Simulation summary

SrAg4Sb2 (strontium silver antimonide) [R-3m] by GGA-PBEsol => cell volume per atom 22.5 Å^3/atom; vs measured: volume = 23.19 Å³/atom (295 K, diffraction)
IrBr3 (iridium tribromide) [C2/m] by PBE+D3(BJ) => formation energy -0.48 eV per atom; vs measured: formation enthalpy = -177.8 kJ/mol (298.15 K)
Al4Hf2C5 (aluminum hafnium carbide) [R-3m], neutral C-site vacancy (V_{C}) (next to 3 Al and 3 Hf), vs. pure elements, 33 atoms/cell by PW91 (remark: doubtful: it includes the strain energy of another functional's geometry) => defect formation energy 1.21 eV
Li2Mg3As2S [P4/mmm], I at the S position (I_{S}), 1-in-4 replacement by PBE+D3 => density of electronic states g(E) within roughly 0.4 eV on either side of the Fermi level 0.161 states/eV per atom
TaNbO5 [P21/m] by GGA-PBEsol => a 3.909 angstrom, lattice parameter b 3.829 angstrom, lattice parameter c 12.93 angstrom, theoretical density 6.071 g/cm3, mean nearest-neighbour (NN) spacing 1.880 angstrom, angle β between the conventional lattice vectors a and c 90.52 degrees
PbSn4Se5 (lead tin selenide) [I4/mmm], (100) surface plane, 4.2 Å thin film by GGA-PBEsol => ionization energy 4.75 eV
AlInO3 (aluminum indium oxide) [R3c], (11-20) surface plane, 7.8 Å thin film by PET-MAD-S 1.6 (machine-learned potential) => surface energy γ 1.50 J m-2
intermetallic Fe4Ni [C2/m], (100) surface plane, 17.2 Å thin film by revPBE => magnetization M 2.20 μB/atom
collapsed tetragonal CaFe2As2 [I4/mmm], (101) surface, 11.0 Å film by GGA-PBE (remark: doubtful) => density of electronic states g(E) within roughly 0.2 eV on either side of the Fermi level 1.028 states/eV per atom
cubic tin monotelluride by GGA-PBE => isotropic aggregate V_P 3.548 km/s, aggregate shear-wave velocity V_S 2.118 km/s, Debye characteristic temperature from elastic data 218.5 K; vs measured: longitudinal speed of sound = 3250 m/s (ultrasonic pulse echo), transverse speed of sound = 1750 m/s (ultrasonic pulse echo), Debye temperature = 132 K (cubic)
B20 nickel monosilicide [P213] by DFT-LDA (remark: doubtful: it includes the strain energy of another functional's geometry) => formation energy -0.49 eV per atom; vs measured: NiSi (Pnma): formation enthalpy = -86.3 kJ/mol
MnO2 (manganese(IV) oxide) [P42nm], neutral Mn-site vacancy (V_{Mn}), O-rich limit, 36-atom supercell by GGA-PBEsol (remark: doubtful) => defect formation energy 2.10 eV
wurtzite CdS [P63mc], (11-20) surface, 10.5 Å film by PBE0@PBE => electron affinity 3.81 eV; vs measured: CdS (P63mc): electron affinity = 4.5 eV (approximate value)
PbSnSTe [R3m], (11-20) surface plane, 6.5 Å thin film by GGA-PBEsol => mean nearest-neighbour (NN) spacing 2.718 angstrom, slab thickness d between the centres of the outermost atoms 4.553 angstrom, minimum distance between any two atoms 2.431 angstrom
xenotime YPO4 [I41/amd], (110) surface, 7.3 Å film by DFT-LDA => surface energy γ 1.21 J m-2
Mg2CdZnO4 (magnesium cadmium zinc oxide) [R3m], In at the Cd position (In_{Cd}), 1-in-4 replacement by DFT-LDA => computed largest eigenvalue gap in the neighborhood of the Fermi level 0.971 eV, computed ε(lowest unoccupied) − ε(highest occupied) 0.000 eV